DFT results

| formula | space group | system | functional | remark | result | experiment |
|---|---|---|---|---|---|---|
| MnP-type PdGe | Pnma | +1% biaxial strain in the (010) plane | DFT (PBEsol) | - | calculated band gap Eg 0.0 eV | - |
| CuAu-type BiNa | - | external pressure of 0.5 GPa | revPBE | without LO-TO splitting | highest Γ-point phonon frequency 153 cm⁻¹ | - |
| rhombohedral SnZnS2 | R3m | - | rev-vdW-DF2 | - | average electron effective mass 0.44 mₑ | - |
| W3Se5S | - | sheet | DFT (PBE) | - | mean NN distance 2.490 angstrom; thickness between the outermost atoms 3.409 angstrom; lattice constant a 5.706 angstrom; mean distance between the tungsten site and the 6 closest atoms 2.526 angstrom | - |
| trigonal AlIn3N4 | P3m1 | - | GFN1-xTB (tight binding) | - | C44 24.70 GPa; Poisson's ratio (Voigt–Reuss–Hill average) 0.333; Vickers hardness HV from an empirical formula 4.554 GPa; polycrystalline longitudinal elastic wave velocity vl 4.682 km/s; transverse wave speed cT in a polycrystalline solid 2.341 km/s; θD from the mean sound velocity 309.5 K | - |
| MgP2SnS6 | - | atomically thin sheet, strained +0.8% along both in-plane axes | DFT (r2SCAN) | - | VBM depth below vacuum 5.9 eV | - |
| orthorhombic CrLaKO4 | Cmme | - | PBE+U | - | ΔEf -2.7 eV/atom | - |
| rhombohedral CuAl | R-3m | - | DFT (PBEsol) | - | density of states within about 0.2 eV of the Fermi energy 0.326 states/eV per atom; average electron speed at the Fermi level 9.596 10⁵ m/s | - |
| monoclinic V2NbTaO10 | Pm | - | DFT (PBEsol) | doubtful: it includes the strain energy of another functional's geometry | ΔEf -2.5 eV/atom | - |
| tetragonal hafnium dioxide | - | - | WC | - | calculated band gap Eg 4.5 eV | HfO2 (amorphous): band gap = 5.7 eV (electron energy loss spectroscopy) |
| cubic tungstic oxide (WO3) | Pm-3m | biaxial ε∥ = +1.6%, (110) plane | PBE+rVV10L | - | atomic volume 14 Å^3/atom | unstrained WO3 (P21/c): volume = 13.24 Å³/atom (diffraction) |
| tetragonal Zr3HfO8 | P-4m2 | biaxial ε∥ = -3%, (001) plane | rSCAN | - | calculated direct gap Eg,dir 4.885 eV | - |
| tetragonal CZTSe (Cu2ZnSnSe4) | I-42m | - | DFT (PBEsol) | - | ρ_calc 5.731 g/cm^3; mean NN distance 2.420 angstrom; lattice constant a 5.666 angstrom; cell parameter along the c axis 11.32 angstrom; mean distance between the zinc site and the 4 closest atoms 2.462 angstrom | density = 5.67 g/cm³ (stannite, 298 K), a = 5.681, c = 11.34 Å (stannite, 300 K) |
| trigonal GeSn5 | P3m1 | -3% [0001] uniaxial strain | GFN1-xTB (tight binding) | - | strain energy per atom 4.344 meV/atom; uniaxial stress (+ tensile, − compressive) -1.462 GPa | - |
| monoclinic SnIrV | P21/c | - | DFT (PBE) | - | magnetic moment 0.0 μB per atom | - |
| hexagonal diplatinum silicide | - | - | DFT (PBE) | - | atomic volume 15 Å^3/atom | Pt2Si (I4/mmm): volume = 15.49 Å³/atom (diffraction) |
| cubic Co2MnGe | Fm-3m | - | DFT (PBE) | without LO-TO splitting | highest Γ-point phonon frequency 264 cm⁻¹ | - |
| tetragonal Pt5CoFe6 | P4/mmm | - | DFT (PBEsol) | - | ρ_calc 14.60 g/cm^3; mean NN distance 2.612 angstrom; lattice constant a 3.766 angstrom; cell parameter along the c axis 10.99 angstrom; mean distance between the platinum site and the 12 closest atoms 2.646 angstrom | - |
| tetragonal NbSi2C3 | I-4m2 | uniaxially strained by -3% along [001], zero transverse strain | DFT (PBEsol) | - | density of states within about 0.2 eV of the Fermi energy 0.394 states/eV per atom; strain energy per atom 10.57 meV/atom; uniaxial stress (+ tensile, − compressive) -9.528 GPa | - |
| trigonal Al2ScBP4 | P3m1 | - | DFT (r2SCAN) | - | hole effective mass (harmonic mean over directions) 0.491 mₑ | - |
| orthorhombic VNbTi2Se8 | Pmmm | - | DFT (PBE) | - | density of states within about 0.4 eV of the Fermi energy 0.532 states/eV per atom; spin polarisation near the Fermi level 28.75 %; largest atomic spin magnetic moment 1.086 Bohr magnetons | - |
| monoclinic PdTiZr2Si4 | Pm | +3% [001] uniaxial strain | DFT (r2SCAN) | - | distance from silicon to the furthest atom in its first coordination sphere 3.428 angstrom; avg. transverse strain εT -0.883 % | - |
| hexagonal SnAuLa | P63mc | - | DFT (PBEsol) | - | ΔEf -0.9 eV/atom | - |
| trigonal Zn2HgCd3Te6 | P3m1 | external pressure of 3 GPa | PET-MAD-S 1.6 (machine-learned potential) | - | atomic volume 31 Å^3/atom | - |